{"formula": "hexagonal Mg2Sc2O5", "sg": "No. 194", "case": "uniaxial strain ε = -1.5% along [1-100]", "xc": "DFT-PBEsol", "V/N [Å³ per atom]": 12.1}
{"formula": "orthorhombic NiAu2", "sg": "No. 65", "xc": "DFT-PBEsol", "V/N [Å³ per atom]": 14.8}
{"formula": "trigonal NbTaC2", "sg": "No. 156", "xc": "DFT-PBEsol", "V/N [Å³ per atom]": 13.8}
{"formula": "Hf3V2O10", "sg": "R-3m", "xc": "DFT-PBEsol", "V/N [Å³ per atom]": 9.8}
{"formula": "cubic HfPo", "sg": "No. 216", "xc": "OFR2", "V/N [Å³ per atom]": 35.4, "experiment": "HfPo (P63/mmc): volume = 23.95 Å³/atom (diffraction)"}
{"formula": "orthorhombic ScZr2As", "sg": "No. 63", "xc": "OFR2", "V/N [Å³ per atom]": 20.7}
{"formula": "monoclinic Sr3Zn4Si2", "sg": "No. 12", "case": "+1.5% biaxial strain parallel to (001)", "xc": "SevenNet-0 (machine-learned potential)", "V/N [Å³ per atom]": 25.4}
{"formula": "orthorhombic BeCdZnSe3", "sg": "No. 44", "case": "uniaxial strain ε = -2.4% along [010]", "xc": "DFT-HSE06", "V/N [Å³ per atom]": 22.4}
{"formula": "rhombohedral TiAlBr6", "sg": "No. 148", "xc": "GAM", "V/N [Å³ per atom]": 27.9}
{"formula": "orthorhombic Mg2AlSi2", "sg": "No. 71", "case": "uniaxial strain ε = -1.6% along [010]", "xc": "DFT (LDA)", "V/N [Å³ per atom]": 17.6}
{"formula": "cubic Nd3GeN", "sg": "No. 221", "xc": "PET-OMat-S (machine-learned potential)", "V/N [Å³ per atom]": 24.0}
{"formula": "tetragonal Ag3LaZr2", "sg": "No. 123", "xc": "DFT-PBEsol", "V/N [Å³ per atom]": 21.6}